Computed values

Calculations on MgB2CGe in Pmn21 (on the lattice of CdB2CGe) with PBEsol yield a theoretical band gap Eg of 0.00 eV.
Calculations on C15 YIr₂ with r2SCAN yield an electronic density of states near the Fermi level (within about 0.2 eV) of 0.560 states/eV per atom.
With PBEsol, we obtain for NiSe₂ in Pa3̄, #205 (+3% biaxial strain parallel to (111)) an electronic density of states near the Fermi level (within about 0.4 eV) of 0.631 states/eV per atom, an E_strain of 16.02 meV/atom and an average in-plane stress (tensile positive) of 4.817 GPa.
With r2SCAN, we obtain for PbSiO₃ in Pm3̄m, #221 (lattice parameters set to PbGeO₃ values) a Hill shear modulus of 87.74 GPa, a Young's modulus (Voigt–Reuss–Hill average) of 216.8 GPa, an elastic tensor component C11 of 174.8 GPa, an elastic tensor component C12 of 117.5 GPa and an elastic tensor component C44 of 177.3 GPa. Experiment gives unstrained PbSiO3 (amorphous) a Young's modulus of 44.08 GPa.
Calculations on GaLu3O6 in Cm with r2SCAN (remark: doubtful) yield a mh* (harmonic average over directions) of 1.206 mₑ.
With PET-OMat-S+D3(BJ) (machine-learned potential), we obtain for SnSSe in Cm, #8 (+0.8% biaxial strain parallel to (001)) a volume of 24.3 Å³/atom.
Calculations on NaBiZr₂O₆ in R3, #146 with r2SCAN yield a volume of 13.7 Å³/atom.
With r2SCAN, we obtain for B19 TiPd (under uniaxial strain of +4.5% in the [010] direction) a lowest zone-center optical phonon frequency (negative if imaginary) of 78.59 cm^-1.
Calculations on La₃AlO₆ in P3m1, #156 with PBE yield a heat of formation of -3.03 eV/atom.
With r2SCAN, we obtain for TiV2NbO8 in Cmmm (+2.4% biaxial strain in the (100) plane) a volume of 11.0 Å³/atom.
With r2SCAN, we obtain for NaS in P63/mmc a volume of 27.3 Å³/atom. As measured, NaS (R-3m) has a volume of 26.23 Å³/atom (diffraction).
With LDA, we obtain for Nb₃Al₅ in Pmmm, #47 a theoretical band gap Eg of 0.00 eV.